First-principles data

crystal, symmetry, case, method, remark, result, experimental value
Ga2AlP3, "P6_3mc, No. 186", -, PBE+D3(BJ), -, enthalpy of formation -0.50 eV atom⁻¹, -
Hf5CN4, R-3m, +2% uniaxial strain along [0001], GGA-PBE, -, average DOS within approximately ±0.2 eV of the Fermi level 0.278 states/eV per atom, -
MoSeTe, "P-6m2, No. 187", -, rev-vdW-DF2, doubtful, hole conductivity effective mass (directional harmonic mean) 0.916 m₀, -
Si2CGe, "R3m, No. 160", -, r2SCAN+D3(BJ), doubtful: it includes the strain energy of another functional's geometry, enthalpy of formation 0.31 eV atom⁻¹, -
fcc Cu, -, -, PW91, -, cell volume per atom 11.7 Å³/atom, volume 11.60 Å³/atom (diffraction)
ZrZnP, "P-62m, No. 189", -, SevenNet-l3i5 (machine-learned potential), -, enthalpy of formation -0.65 eV atom⁻¹, -
In2AlSb3, "I-4m2, No. 119", -, r²SCAN, without LO-TO splitting, highest optical phonon frequency at Γ 309 cm-1, -
rock-salt PbTe, Fm-3m, -0.5% biaxial strain in the (110) plane, DFT-LDA, doubtful, ε∞ (isotropic average) 28.82; polarization-averaged long-wavelength refractive index 5.369, "unstrained PbTe (Fm-3m): electronic permittivity 32.8, refractive index 5.8"
ordered CuGa0.5Al0.5Se2, "I-4, No. 82", -, rSCAN, -, electron effective mass m* 0.11 m₀, -
InAlO3, "Cm, No. 8", -, SCAN, doubtful, hole conductivity effective mass (directional harmonic mean) 2.901 m₀, -
ordered Al0.6In0.4N, "R-3m, No. 166", in the Sc3In2N5 lattice, HSEsol, -, computed band gap 1.61 eV, -
LiAgBrI, "R3m, No. 160", -, GGA-PBE, -, cell volume per atom 26.3 Å³/atom, -
ordered NbNiGe0.5Si1.5, "Pm, No. 6", -, GGA-PBE, -, enthalpy of formation -0.34 eV atom⁻¹, -
3C-AlN, -, "(111) biaxial strain, ε = +2%", GGA-PBE, -, hole conductivity effective mass (directional harmonic mean) 0.631 m₀; E(ε) − E(0) 12.10 meV atom⁻¹; mean biaxial stress (tension positive) 8.832 GPa, -
ScBi2AlO6, "R3, No. 146", "(0001) biaxial strain, ε = +2%", GGA-PBEsol, -, electron effective mass m* 0.58 m₀, -
SiSn, P63mc, at 6 GPa, GGA-PBEsol, -, ΔV/V -7.725 %, -